{"formula": "Sr2CdMoO6", "sg": "I4/m, No. 87", "case": "constrained to the Sr2ZnMoO6 lattice", "xc": "r2SCAN+D3(BJ)", "calculated energy band gap [eV]": 2.60}
{"formula": "MoIr3", "sg": "P6_3/mmc, No. 194", "case": "biaxially strained by +2.4% in the (11-20) plane", "xc": "MS2", "calculated energy band gap [eV]": 0.00}
{"formula": "K3H2F", "sg": "I4/mmm, No. 139", "xc": "r2SCAN", "calculated energy band gap [eV]": 4.41}
{"formula": "CoPtF6", "sg": "R-3, No. 148", "case": "biaxially strained by +1.6% in the (10-10) plane", "xc": "HSE06", "remark": "doubtful: two programs disagree under PBEsol", "calculated energy band gap [eV]": 3.67}
{"formula": "Sn2Se5", "sg": "C2/m, No. 12", "xc": "HSE06", "calculated energy band gap [eV]": 1.35}
{"formula": "Nb4Co4Ga2BiSb", "sg": "I-4, No. 82", "xc": "HSEsol", "calculated energy band gap [eV]": 1.31}
{"formula": "BaSbO3", "sg": "R-3", "measured": "BaSbO3 (breathing-distorted cubic perovskite, Fm-3m): smallest direct gap = 2.54 eV (powder, 300 K, diffuse reflectance spectroscopy)", "xc": "DD-PBE0", "calculated energy band gap [eV]": 1.82}
{"formula": "pyrochlore Lu2Ti2O7", "sg": "Fd-3m", "case": "-1% uniaxial strain along [001]", "xc": "r2SCAN+rVV10+SOC", "calculated energy band gap [eV]": 3.02}
{"formula": "titanium orthosilicate", "sg": "Pnc2, No. 30", "xc": "HISS+SOC", "calculated energy band gap [eV]": 4.78}
{"formula": "SiSeS", "sg": "P2/m, No. 10", "xc": "rVV10", "calculated energy band gap [eV]": 0.44}
{"formula": "tetragonal iron hemiboride", "sg": "I4/mcm, No. 140", "case": "at 16 GPa", "measured": "Fe2B (I4/mcm) at ambient pressure: band gap = 0 eV (a metal, no gap)", "xc": "HSE03", "calculated energy band gap [eV]": 0.00}
{"formula": "Ni4AlAs3", "sg": "P-6m2, No. 187", "xc": "HSE12s+SOC", "calculated energy band gap [eV]": 0.00}
{"formula": "ordered Cd0.2Zn0.8Te", "sg": "P3m1, No. 156", "case": "biaxially strained by -1% in the (0001) plane", "xc": "DD-RSH-CAM", "calculated energy band gap [eV]": 2.14}
{"formula": "In2Al2AsBi3", "sg": "P3m1, No. 156", "xc": "B1WC", "remark": "doubtful: the run may have ended in a false, metastable or unconverged electronic or spin state", "calculated energy band gap [eV]": 0.31}
{"formula": "MgPb2I6", "sg": "C2/m, No. 12", "xc": "mBJ", "calculated energy band gap [eV]": 3.16}
{"formula": "PrRuSi", "sg": "P4/nmm", "case": "on the lattice of PrCoSi", "xc": "MS-B86bl", "remark": "4f levels left out", "calculated energy band gap [eV]": 0.00}